At the a learned potential, which relaxed it where DFT didn't level, NaLiP2O6 (C222) shows a MLIP-relaxed volume of 12.71 Å3/atom, a formation energy after relaxation with a machine-learned potential only of -2.476 eV atom⁻¹ and a ML-predicted energy above hull at the ML-relaxed geometry of 84 meV atom⁻¹. According to r2SCAN+U, the potassium chromium oxide K3CrO4 (I-42m) has a volume of 18.2 Å3/atom. At the PBE+U level, the cobalt chromium bromide Co2CrBr6 (Pnnm) shows a magnetic moment of 0.00 μB/atom. According to r2SCAN, the rubidium copper fluoride RbCuF4 (Immm) has a volume of 16.5 Å3/atom. Experimentally, YTiO3 (Pnma) has a band gap of 0.6 eV (single crystal, 4 K, absorption onset). At the r2SCAN+DMFT on the frontier bands at 600 K, paramagnetic level, GdFeO3-type YTiO3 (bands: r2scan, kelvin: 600) shows a band gap in the paramagnetic state (frontier-band DMFT) of 1.8 eV, a persistent local magnetic moment along one axis in the paramagnetic state (frontier-band DMFT) of 1 μB and an instantaneous local magnetic moment along one axis from DMFT on the frontier bands of 1 μB. At the PBE level, the nickel aluminum silicide Ni5Al3Si2 (I4/m) shows a theoretical density of 6.13 g/cm3, a decomposition energy (negative if stable) of 32 meV atom⁻¹, a cohesive energy per atom of 4.88 eV atom⁻¹ and a DOS at EF of 0.35 per eV per atom. According to PBE, Ca3TeO6 (P21/c) has a volume of 13.4 Å3/atom. According to r2SCAN, spinel CdAl2O4 has a theoretical density of 5.21 g/cm3 and a cohesive energy per atom of 5.50 eV atom⁻¹. According to r2SCAN+U, RbFeF3 (P-1) has a theoretical density of 4.27 g/cm3 and a decomposition energy (negative if stable) of 33 meV atom⁻¹. At the r2SCAN+U level, the silver vanadium oxide Ag2VO4 (P-1) shows a magnetic moment of 0.00 μB/atom. In the lab, MoCl3 (C2/m) shows a volume of 22.22 Å³/atom (diffraction). At the r2SCAN+U+rVV10 level, α-MoCl3 shows a volume of 24.4 Å3/atom. According to r2SCAN+rVV10, the potassium gold bismuth phosphide KAu2BiP2 (C2/c) has a ΔEf of -0.20 eV atom⁻¹. At the r2SCAN level, K5AlO4 (P-4m2) (no spin) shows a theoretical density of 2.48 g/cm3 and a cohesive energy per atom of 3.70 eV atom⁻¹. At the r2SCAN level, the iron nitride Fe3N2 (Pnma) (remark: the magnetic order is undecided) shows a largest site-resolved magnetic moment of 2.98 μB, a magnetisation μ0M of 2.16 T, an abs((N_↑ − N_↓)/(N_↑ + N_↓)) at EF of 2 % and a ferromagnetic stabilization energy relative to the lowest competing magnetic order of 3 meV per magnetic atom. According to r2SCAN, the lanthanum zinc antimonide LaZnSb2 (P4/nmm) has a ΔEf of -0.76 eV atom⁻¹. At the PBE level, the cobalt oxide Co5O8 (F-43m) shows a magnetic moment of 0.38 μB/atom.